Calculated properties

PBE gives rhombohedral InGa4AsSb4 (R3m) (under biaxial strain of +0.5% in the (11-20) plane) a volume of 30 Å³/atom. r²SCAN predicts that a sheet of Bi2Sb4Te9 has a calculated smallest direct gap of 1.129 eV. PBE predicts that hexagonal W-Mo-Ru compound WMoRu6 (P-6m2) (uniaxial strain ε = +1% along [0001]) has a density of states within about 0.2 eV of the Fermi level of 1.059 states/eV per atom, an energy relative to the unstrained cell of 2.116 meV/atom and a uniaxial stress, positive in tension of 4.934 GPa. r²SCAN predicts that MnAuCoNi5 (Pmmm) has a density of states within about 0.2 eV of the Fermi level of 0.759 states/eV per atom, a spin polarisation near the Fermi level of -60.96 % and a largest spin moment on one atom of 3.556 μB. PBEsol gives monoclinic FeTaO2Se2 (P2/m) a volume of 16 Å³/atom. Experiment gives RuSi0.5Ge0.5 (alloy, P213) a band gap of 0.2 eV (electrical transport). HSEsol predicts that monoclinic Ru2GeSi (P21) has a calculated band gap of 0.7 eV. r²SCAN+rVV10 gives a two-dimensional (2D) nanosheet of W2Se3Te (under an in-plane biaxial strain of -2%) (remark: doubtful) an ionization energy of 5.4 eV. CHGNet 0.3.0 (machine-learned potential) predicts that Ga2AlP3 (P3m1) (+2% biaxial strain in the (0001) plane, other dimensions held) has an energy relative to the unstrained cell of 8.582 meV/atom and a mean in-plane stress, positive in tension of 3.119 GPa. PBEsol gives rhombohedral zinc scandium oxide Zn3Sc2O6 (R3m) a volume of 12 Å³/atom. PBEsol gives a two-dimensional (2D) nanosheet of CaH2O2 (under an in-plane biaxial strain of -3%) a lowest optical phonon at the zone centre (negative if imaginary) of 239.9 cm⁻¹. Experiment gives CdS (P63mc) a bulk modulus of 62 GPa. LDA gives zinc-blende CdS (F-43m) a bulk modulus of 68 GPa. r²SCAN+rVV10 gives defect chalcopyrite CdAl2Te4 (under biaxial strain of -3% in the (001) plane) a hole mass (harmonic mean over directions) of 0.292 m_e. LAK predicts that SrSc2TiO6 (R32) has a calculated band gap of 2.3 eV. r²SCAN predicts that orthorhombic TaNbAsP (Pmm2) (under biaxial strain of -0.75% in the (001) plane) has a lattice constant a of 3.359 Å, a lattice constant b of 3.369 Å, a lattice constant c of 11.68 Å, a density of 9.544 g/cm³, a mean distance to the nearest neighbour of 2.555 Å and a shortest distance from As to its first shell of neighbours of 2.588 Å. MACE-MPA-0 (machine-learned potential) gives trigonal Al4SeS3 (P-3m1) (ordered P-3m1 structure with 0% unlike-atom pairs) (remark: doubtful: it includes the strain energy of another functional's geometry) an energy relative to the P3m1 order of -2.545 meV/atom. HSE06@PBE gives a two-dimensional (2D) nanosheet of SnBrI (remark: doubtful) an ionization energy of 6.6 eV. PET-OMat-S (machine-learned potential) gives cubic Al4SbAs3 (P-43m) an energy of formation of -0.4 eV/atom. r²SCAN gives CaPbZr2O6 (P4/mmm) a volume of 14 Å³/atom. PBE gives tetragonal hafnium zirconium nitride HfZrN2 (P4/mmm) a bulk modulus of 262 GPa. PET-MAD-S 1.6+D3(BJ) (machine-learned potential) gives orthorhombic cadmium mercury sulfide Cd4HgS5 (Imm2) a bulk modulus of 61 GPa. LAK gives orthorhombic NaIO2Br2 (Cmcm) (remark: doubtful) a mean electron mass of 0.56 m_e. PBE predicts that tetragonal Mn-Zn compound MnZn3 (P4/mmm) (under biaxial strain of +0.8% in the (001) plane) has a lattice constant a of 3.909 Å, a lattice constant c of 3.632 Å, a density of 7.511 g/cm³, a mean distance to the nearest neighbour of 2.668 Å, a shortest distance from Zn to its first shell of neighbours of 2.668 Å and a longest distance from Zn to its first shell of neighbours of 2.764 Å. Measurements on unstrained FeCl2 (hexagonal, R-3m) find an ordered moment of 4.4 μB (for Fe, neutron diffraction). rev-vdW-DF2 gives monoclinic iron chloride FeCl2 (C2/m) (uniaxial strain ε = +1% along [010]) (remark: not the ground state) a largest spin moment on one atom of 3.445 μB. PBE+D3(BJ) predicts that ZrSe2 (P-3m1) has a bulk modulus of 36 GPa.